First-principles data

Experimentally, Fe2B (I4/mcm) has a saturation moment per atom of 1.28 μB (Al2Cu type, bulk magnetic measurements). Within r²SCAN, Fe2B (I4/mcm) is found to have a net magnetic moment of 1.5 μB/atom.
Within r²SCAN, Ta5VPd2 (P-4m2) is found to have a net magnetic moment of 0.1 μB/atom.
Within LDA (VWN), tetragonal EuLiTeF (No. 129) is found to have a net magnetic moment of 1.8 μB/atom.
Within r²SCAN, GdRuPd (Imma) is found to have a net magnetic moment of 2.3 μB/atom.
Experiment gives UAsSe (P4/nmm) a saturation moment per atom of 0.43 μB (4.2 K, spontaneous moment from easy-axis magnetisation). Within PBEsol, UAsSe (P4/nmm) is found to have a net magnetic moment of 0.8 μB/atom.
Within WC, L12 TmAl₃ is found to have a net magnetic moment of 0.3 μB/atom.
Within PBEsol, cubic CrFeGe₂ (No. 225) is found to have a net magnetic moment of 0.5 μB/atom.
Within PBEsol, orthorhombic GdYRu₂Pd₂ (No. 44) (1 + 1 superlattice) is found to have a net magnetic moment of 1.2 μB/atom.
cubic CdCoNiIn (No. 216) was studied in LDA (remark: not the ground state), where its net magnetic moment equals 0.1 μB/atom.
orthorhombic CrFeIrPt (No. 25) (2 + 2 superlattice) was studied in BEEF-vdW (remark: not the ground state), where its net magnetic moment equals 1.4 μB/atom.
orthorhombic HfFeZn₂Ag₂ (No. 44) (1 + 1 superlattice) was studied in HSE06, where its net magnetic moment equals 0.3 μB/atom.
Within PBEsol, CoIrAl2 (P4/mmm) (4 + 4 superlattice) is found to have a net magnetic moment of 0.0 μB/atom.
cubic CrIr₃ (No. 221) was studied in r²SCAN+SOC, where its net magnetic moment equals 0.4 μB/atom.